Compound, Symmetry, System, experiment, Functional, Remark, High-frequency dielectric constant ε_∞
LiBa4Ta3O12, P63mc, -, -, HSE06+D3, -, 4.16
beta-GaS, #194, -, "electronic permittivity = 6.54 (beta, hexagonal layered, single crystal, in the basal plane, 300 K, refractive index dispersion from transmission and reflection)", r²SCAN, -, 5.55
Sm-211 (BaSm2CuO5), -, lattice parameters and atomic positions from r2SCAN+D3, -, HSE, on the structure from r²SCAN+D3, 4.33
cubic SrCl2, -, -, "electronic permittivity = 2.7 (fluorite, 80 K)", HSE, -, 2.72
wurtzite BeO, #186, single point on the r2SCAN geometry, electronic permittivity = 2.95 (square of refractive index), r2SCAN with independent particles and HSE06's gap, -, 2.81
CaTe2O5, P21/c, on the r2SCAN+D4 structure, -, r²SCAN, -, 3.62
huebnerite MnWO4, -, -, "electronic permittivity = 5.59 (monoclinic wolframite-type, single crystal, along a, 10 K, polarized infrared reflectivity)", GGA-PBEsol, -, 9.74